Q: What does PBEsol give for YAlN2 [P4/mmm]?
A: The hole effective mass mh* harmonically averaged over directions is 0.226 m0.

Task: estimate the r2SCAN0 result for Pb4S2SeTe [Cmmm] (+2% uniaxial strain along [010]).
Answer: calculated minimum direct energy gap 1.320 eV

Q: What does revPBE give for rhombohedral Zr2Nb2CrC5 [R-3m, rhombohedral] (remark: doubtful)?
A: The heat of formation is -0.6 eV per atom.

Q: What does GFN1-xTB (tight binding) give for monoclinic ZrSi2N4 [P2_1/m, monoclinic] (remark: doubtful)?
A: The me* is 5.22 m0.

Q: What does PBEsol give for monoclinic TiV2NbO8 [Pm, monoclinic]?
A: The unit cell dimension a is 5.852 angstrom, the b is 3.843 angstrom, the lattice parameter c is 8.759 angstrom, the ρ is 3.125 g/cm3, the mean nearest-neighbour distance is 1.843 angstrom and the lattice parameter β (conventional cell) is 90.46 °.

Q: What does PBEsol give for orthorhombic YGaAlN3 [Imm2, orthorhombic] (under biaxial strain of +2.4% in the (001) plane)?
A: The unit cell dimension a is 3.150 angstrom, the b is 4.696 angstrom, the lattice parameter c is 9.143 angstrom, the ρ is 5.590 g/cm3, the mean nearest-neighbour distance is 2.107 angstrom and the minimum distance from Y to its nearest neighbors is 2.313 angstrom.

Q: What does PBEsol give for rhombohedral ordered KTa0.5Nb0.5O3 [R3m, rhombohedral]?
A: The average volume per atom is 13 Å^3/atom.

Task: estimate the PBEsol result for bct elemental tin [I4/mmm, tetragonal].
Answer: density of electronic states g(E) within roughly 0.2 eV on either side of the Fermi level 0.514 states/eV per atom and average electron speed at the Fermi level 15.49 10⁵ m/s

Task: estimate the PBE result for a sheet of Re2MoS5Se.
Answer: mean nearest-neighbour distance 2.393 angstrom, thickness d from the bottommost to the topmost atom 3.379 angstrom, unit cell dimension a 3.106 angstrom, b 17.37 angstrom and ⟨dNN⟩ (Re site, 6-fold coordination) 2.423 angstrom

Q: What does r2SCAN+rVV10 give for orthorhombic tin(II) oxide [Cmce, orthorhombic] (relaxed from Cmc2_1)?
A: The ρ is 6.343 g/cm3, the mean nearest-neighbour distance is 2.142 angstrom, the unit cell dimension a is 4.522 angstrom, the b is 5.150 angstrom, the lattice parameter c is 12.11 angstrom and the shortest interatomic distance involving Sn is 2.142 angstrom.
As measured, SnO (tetragonal, P4/nmm) has a density of 6.45 g/cm³ (298 K).

Q: What does PBE give for cubic thallium monochloride [Fm-3m, cubic]?
A: The Hill shear modulus is 7.05 GPa, the Young's modulus E in the Hill approximation is 18.75 GPa, the C11 is 36.95 GPa, the C12 is 8.98 GPa and the C44 is 4.29 GPa.
Measurements on TlCl (Pm-3m) find a shear modulus of 9 GPa and a Young's modulus of 24 GPa.

Task: estimate the rev-vdW-DF2 result for A15 Ti3Pt (uniaxial [111] strain of +1.5%).
Answer: calculated VBM–CBM gap 0.0 eV
In experiments on unstrained Ti3Pt (Pm-3n), the band gap is 0 eV (a metal, no gap).

Q: What does WC give for trigonal ordered PbSe0.25Te0.75 [P3m1, trigonal]?
A: The calculated VBM–CBM gap is 0.9 eV.

Q: What does PBE+D3(BJ) give for 1T-SnSe2 [P-3m1] (-1% biaxial strain in the (0001) plane)?
A: The unit cell dimension a is 3.796 angstrom, the lattice parameter c is 6.064 angstrom, the ρ is 6.070 g/cm3, the mean nearest-neighbour distance is 2.716 angstrom, the minimum distance from Sn to its nearest neighbors is 2.716 angstrom and the maximum distance from Sn to its first-shell neighbors is 2.716 angstrom.
Experimentally, unstrained SnSe2 (P-3m1) has a = 3.81, c = 6.14 Å (single crystal). Experimentally, unstrained SnSe2 (trigonal, P-3m1) has a density of 6.01 g/cm³.

Task: estimate the PBE result for a nanosheet of GeWTe3.
Answer: electron affinity 4.2 eV

Q: What does SevenNet-l3i5 (machine-learned potential) give for orthorhombic CrPbO4 [Cmmm, orthorhombic] (under biaxial strain of -1% in the (001) plane)?
A: The ΔE vs. the undeformed cell is 1.300 meV/atom and the average in-plane normal stress (+ tensile, − compressive) is -1.793 GPa.

Q: What does PBE give for orthorhombic GeZrO3 [Amm2, orthorhombic]?
A: The average volume per atom is 15 Å^3/atom.

Task: estimate the PET-OMAD-S (machine-learned potential) result for tetragonal CaCdO2 [P4/mmm, tetragonal] (under biaxial strain of +2.4% in the (001) plane).
Answer: average volume per atom 14 Å^3/atom

Q: What does PBEsol give for monoclinic Na2CoAlO4 [C2/m, monoclinic] (uniaxial [001] strain of -0.8%)?
A: The ΔE vs. the undeformed cell is 0.612 meV/atom and the uniaxial stress (tension positive) is -2.369 GPa.

Task: estimate the PBE result for SrAuBi [P63/mmc] (+1% biaxial strain in the (10-10) plane).
Answer: ΔE vs. the undeformed cell 1.140 meV/atom and average in-plane normal stress (+ tensile, − compressive) 0.647 GPa

Q: What does PBE give for tetragonal LaNbSe4 [I4_1/a, tetragonal] (under biaxial strain of -3% in the (001) plane)?
A: The average volume per atom is 28 Å^3/atom.

Q: What does PBE give for Sr2ZrSnO6 [P4/mmm] (at 9 GPa)?
A: The calculated minimum direct energy gap is 3.268 eV.

Q: What does WC give for rhombohedral ScInO3 [R-3, rhombohedral]?
A: The average volume per atom is 12 Å^3/atom.

Task: estimate the GFN1-xTB (tight binding) result for β-tin Si [I41/amd] (+2.4% uniaxial strain along [110], other dimensions held) (remark: without LO-TO splitting).
Answer: highest optical phonon frequency at Γ 274 cm-1
Measurements on unstrained Si (diamond cubic, Fd-3m) find a highest zone-centre phonon of 520 cm⁻¹ (single crystal, micro-Raman).

Task: estimate the MACE-MPA-0 (machine-learned potential) result for Ag2PbGeSe4 [I-4] (+1% uniaxial strain along [110]).
Answer: ΔE vs. the undeformed cell 0.145 meV/atom and uniaxial stress (tension positive) 0.151 GPa

Task: estimate the HSE06@PBE result for 2H-carborundum (uniaxial [11-20] strain of -0.75%).
Answer: calculated VBM–CBM gap 3.1 eV
As measured, unstrained SiC (2H, P63mc) has a band gap of 3.33 eV (indirect).

Q: What does PET-OMAD-S (machine-learned potential) give for trigonal In2AlP2Bi [P3m1, trigonal]?
A: The softest optical mode frequency at q = 0 (negative if unstable) is 23.40 cm-1.

Task: estimate the BLYP result for cubic Mn3ZnN [Pm-3m, cubic] (remark: not the ground state).
Answer: net magnetization 1.8 μ_B/atom

Q: What does HSE06@PBE give for trigonal ordered Sn0.25Si0.75C [P3m1, trigonal]?
A: The calculated VBM–CBM gap is 1.9 eV.

Q: What does PET-OMat-S (machine-learned potential) give for orthorhombic Ca2Hf2GeCl5 [Immm, orthorhombic]?
A: The softest optical mode frequency at q = 0 (negative if unstable) is -49.05 cm-1.

Q: What does PET-OMAD-S (machine-learned potential) give for L12 Pt3Sn [Pm-3m, cubic]?
A: The average volume per atom is 16 Å^3/atom.
In experiments on Pt3Sn (Pm-3m), the volume is 16.00 Å³/atom (diffraction).

Q: What does SCAN give for monoclinic TiMo3N4 [P2/m, monoclinic]?
A: The density of electronic states g(E) within roughly 0.2 eV on either side of the Fermi level is 0.414 states/eV per atom.